Computed values

In1 K1 O2 in P63/mmc, +1% (11-20) biaxial strain | N12 | calculated energy gap: 2.36 eV
beta-HgS in F-43m, +2% (001) biaxial strain | TPSS | calculated energy gap: 0.00 eV [experiment: HgS (F-43m): optical gap 0.54 eV (film, absorption edge from transmission and reflection)]
CuInSiS4 in I-4, +1% biaxial strain in the (001) plane, other dimensions held | GGA-PBEsol | calculated minimum direct band gap: 1.473 eV
Se1 Ti1 in P-6m2 | r²SCAN | lattice parameter a: 3.418 Å | unit-cell parameter c: 3.380 Å | crystallographic density Dx: 6.159 g cm⁻³ | nearest-neighbor distance averaged over all atoms: 2.598 Å
NbO in R-3m | r²SCAN | near-Fermi-level density of states (DOS, window half-width ≈ 0.2 eV): 0.437 states/eV per atom | mean magnitude of the group velocity on the Fermi surface: 7.663 10⁵ m/s
Y2VAsO8 in I-4m2 | GGA-PBEsol | bulk modulus B0: 137 GPa
As4 In5 P1 in I-4m2 | PET-OMAD-S+D3(BJ) (machine-learned potential) | lowest ω_opt(Γ) (< 0 if imaginary): 41.63 1/cm
TaPt5 in C2/m, -1.5% biaxial strain in the (001) plane | LDA | near-Fermi-level density of states (DOS, window half-width ≈ 0.2 eV): 0.649 states/eV per atom
alpha-MgH2 | r²SCAN | average volume per atom: 10.0 Å³/atom [experiment: volume 10.27 Å³/atom (diffraction)]
As1 In4 N2 P1 in P3m1 | GGA-PBEsol | near-Fermi-level density of states (DOS, window half-width ≈ 0.2 eV): 0.114 states/eV per atom
Cd2 Ge1 O4 in C2/m | MACE-MPA-0+D3(BJ) (machine-learned potential) | average volume per atom: 11.9 Å³/atom [experiment: Cd2 Ge1 O4 (Pnma): volume 13.54 Å³/atom (diffraction)]
Ac1 Cs1 S2 in R-3m | r²SCAN | average volume per atom: 35.3 Å³/atom
As1 K2 Mg2 P1 in P21/m, 2/2 SL | LAK (remark: doubtful: it includes the strain energy of another functional's geometry) | E_f: -0.78 eV per atom
WC-type HfS in P-6m2 | r²SCAN | average volume per atom: 17.1 Å³/atom
In2 Lu2 N7 Sc3 in R3m | HSE | calculated energy gap: 1.62 eV
Cl1 H1 Hg1 in P1 | PET-OMAD-S+D3(BJ) (machine-learned potential) | bulk modulus B0: 11 GPa
Al5 Sn1 in Cmmm | PET-MAD-S 1.6 (machine-learned potential) (remark: without LO-TO splitting) | highest Γ-point phonon frequency: 291 1/cm
RuB2 in Pmmn | WC | near-Fermi-level density of states (DOS, window half-width ≈ 0.2 eV): 0.213 states/eV per atom
ZrVBr6 in P-31m | rVV10 | G_Hill: 8.35 GPa | VRH Young's modulus: 21.48 GPa | single-crystal elastic constant C11: 27.28 GPa | single-crystal elastic constant C12: 7.89 GPa | single-crystal elastic constant C13: 6.31 GPa | single-crystal elastic constant C33: 64.71 GPa
Zr2PSe2 in C2/m | GGA-PBEsol | near-Fermi-level density of states (DOS, window half-width ≈ 0.4 eV): 0.332 states/eV per atom
Ca1 Sr1 Te2 in P4/mmm | r²SCAN | E_f: -1.96 eV per atom
Ba2 Se1 Te1 in R-3m, lattice parameters set to Pb2SeTe values | HSEsol | calculated minimum direct band gap: 1.880 eV
Au1 Ca1 Si1 in Pmma | HSE | calculated energy gap: 0.00 eV
Ca2 F2 S1 in P-3m1, [0001]–[1-100] shear strain: +4.5% | r²SCAN | total (electronic + ionic) dielectric constant: 8.8
Rh1 Ru1 Ta2 in Fm-3m | PET-OMAD-S (machine-learned potential) | lowest ω_opt(Γ) (< 0 if imaginary): 85.48 1/cm
Al3 As2 P1 in Imm2, +1.5% (001) biaxial strain | GGA-PBEsol | calculated minimum direct band gap: 1.504 eV
Mg2GeSe4 in I-42m | r²SCAN | lattice parameter a: 6.166 Å | unit-cell parameter c: 10.20 Å | crystallographic density Dx: 3.746 g cm⁻³ | nearest-neighbor distance averaged over all atoms: 2.425 Å
marcasite IrN2 | r²SCAN (remark: without LO-TO splitting) | highest Γ-point phonon frequency: 945 1/cm
Al3 Pt1 Ti2 in R-3m | PET-OMat-S (machine-learned potential) | single-crystal elastic constant C44: 93.66 GPa | Poisson's ratio (Hill): 0.234 | polycrystalline longitudinal sound velocity: 6.252 km s⁻¹ | aggregate shear-wave velocity VS: 3.686 km s⁻¹ | Debye temperature from elastic constants: 483.7 K
Ca2 Ge1 Se4 Sn1 in P2/m, -1.5% (001) biaxial strain | HSE | calculated minimum direct band gap: 1.555 eV | strain energy per atom: 3.258 meV atom⁻¹ | direction-averaged in-plane stress σip (positive for tension): -1.361 GPa
Cu1 Ga1 Mg4 in I422, +3% (100) biaxial strain | r²SCAN | unit-cell parameter c: 5.329 Å | crystallographic density Dx: 3.310 g cm⁻³ | nearest-neighbor distance averaged over all atoms: 2.747 Å | min. Cu–1NN distance: 2.664 Å | maximum first-shell bond length around copper: 2.810 Å | out-of-plane strain ε⊥ for the (100) orientation: -3.724 %
Fe1 In2 Si1 in P63/mmc | PBEsol+DMFT | largest screened d-shell local moment in the paramagnetic phase: 0.730 μB | instantaneous d-shell moment (maximum over sites): 1.837 μB | quasiparticle mass enhancement: 1.659